Crystal	Space group	System	Method	Remark	Result	lab value
rhombohedral K₄InTaCl₁₂	R3̄m	-	DFT (PBE)	-	formation energy -1.78 eV per atom	-
rhombohedral Nb₂MnCoSb₂	R3m	-	DFT (r2SCAN)	doubtful: it includes the strain energy of another functional's geometry	formation energy -0.28 eV per atom	-
AlB3N3As	Pmm2	-	revPBE+D3(BJ)	-	calculated band gap 0.97 eV	-
cubic SrCo₂	Fd3̄m	-	DFT (LDA)	-	lowest optical phonon at the zone centre (negative if imaginary) -65.95 cm⁻¹	-
hexagonal Ca₂H₃AsO₆	P6̄2m	-	DFT (r2SCAN)	doubtful: two programs disagree under PBEsol	hole mass (harmonic mean over directions) 1.349 m_e; elastic constant C44 -47.77 GPa	-
hexagonal OsBC	P6̄m2	on the lattice of MnBC	DFT (PBE)	-	density of states within about 0.2 eV of the Fermi level 0.688 states/eV per atom; mean Fermi velocity 4.589 10⁵ m/s	-
monoclinic AuCu₃Sn₄	P2/m	+1.5% biaxial strain in the (001) plane	MACE-MPA-0 (machine-learned potential)	-	energy relative to the unstrained cell 2.435 meV/atom; mean in-plane stress, positive in tension 1.263 GPa	-
RuIrSi4	R-3m	-	optB86b-vdW	doubtful: it relaxed to a cell whose proportions differ from the given one's by over 8%	density of states within about 0.2 eV of the Fermi level 0.403 states/eV per atom	-
Sb3N5	Cmcm	-	mBJ	doubtful	hole mass (harmonic mean over directions) 1.166 m_e	-
monoclinic Co₃NiCu₄	C2	-	EAM (force field)	-	volume 11.4 Å³ per atom	-
rhombohedral ordered Cd₀.₂Hg₀.₈S	R3m	-	PET-MAD-S 1.6+D3(BJ) (machine-learned potential)	-	bulk modulus 58 GPa	-
zinc-blende AlP	F4̄3m	+1.5% uniaxial strain along [001]	LAK	-	volume 20.9 Å³ per atom	-
SnGe5Si10	P1	-	DFT (PBEsol)	doubtful	mean electron effective mass 0.26 electron masses	-
trigonal InGa₂Sb₃	P3m1	-	DFT (LDA)	-	elastic constant C44 23.96 GPa; Poisson's ratio (Hill average) 0.283; Vickers hardness (empirical estimate) 3.895 GPa; longitudinal speed of sound in a polycrystal 3.870 km/s; transverse speed of sound in a polycrystal 2.128 km/s; elastic Debye temperature 227.0 K	-
tetragonal ordered SrHf₀.₅Ti₀.₅O₃	P4/mmm	+3% biaxial strain in the (110) plane	DFT (PBE)	-	volume 13.8 Å³ per atom	-
CsCl-type CoSi	Pm-3m	-	DFT (LDA)	-	volume 10.2 Å³ per atom	-
ordered GeSe₀.₅Te₀.₅	-	two-dimensional crystal	r2SCAN+rVV10	-	calculated band gap 0.73 eV	-
tetragonal CsRe₂P₂	I4/mmm	-	WC	-	calculated band gap 0.00 eV	-
tetragonal BaMnSb₂	I4/mmm	-1.5% uniaxial strain along [110]	DFT (PBE)	-	lattice constant a 4.439 Å; lattice constant c 24.77 Å; density 5.933 g/cm³; mean distance to the nearest neighbour 3.040 Å; shortest distance from Mn to its first shell of neighbours 2.732 Å; longest distance from Mn to its first shell of neighbours 2.732 Å	unstrained BaMnSb2 (D023, I4/mmm): a = 4.53, c = 24.34 Å
trigonal CoNiCu	P3m1	+0.75% biaxial strain in the (10-10) plane	PET-OMat-S (machine-learned potential)	-	volume 11.2 Å³ per atom	-
Y4MgZnSe8	F-43m	at 1 GPa	DFT (PBE)	-	calculated band gap 0.68 eV	-
monoclinic TaVO₅	P2₁/m	-	DFT (r2SCAN)	-	calculated band gap 1.85 eV	-
orthorhombic ordered Mg₀.₂₅Zn₀.₇₅Se	Pmm2	-	PBE+D3(BJ)	-	bulk modulus 55 GPa	-
tetragonal BaTiO₃	-	-1.2% uniaxial strain along [001]	SevenNet-0+D3(BJ) (machine-learned potential)	without LO-TO splitting	highest zone-center phonon frequency 529 cm⁻¹	unstrained BaTiO3 (tetragonal perovskite, P4mm): highest zone-centre phonon 520 cm⁻¹ (powder, 300 K, Raman spectroscopy)
cubic PbCl₂	Fm3̄m	-3% uniaxial strain along [110]	MACE-MPA-0 (machine-learned potential)	-	energy relative to the unstrained cell 1.929 meV/atom; uniaxial stress, positive in tension -0.693 GPa	-
rhombohedral NaTaS₃	R3c	-	DFT (PBEsol)	-	mean electron effective mass 0.51 electron masses	-
monoclinic TiSn₃S₆Se₂	Cm	-1.2% biaxial strain in the (001) plane	PET-MAD-S 1.6+D3(BJ) (machine-learned potential)	-	volume 22.7 Å³ per atom	-
InCo	Pm-3m	-	DFT (PBEsol)	-	bulk modulus 150 GPa	-
cubic Ta₆AgAl	Pm3̄	-	PET-OMat-S (machine-learned potential)	-	volume 17.8 Å³ per atom	-
tetragonal TaP	I4₁md	-2.4% uniaxial strain along [100], other dimensions held	DFT (r2SCAN)	-	lowest optical phonon at the zone centre (negative if imaginary) 144.7 cm⁻¹	-
LiMg	P4/mmm	-	DFT (PBEsol)	-	volume 19.9 Å³ per atom	-
SrYPd4C4	F222	-	revPBE	-	calculated band gap 0.00 eV	-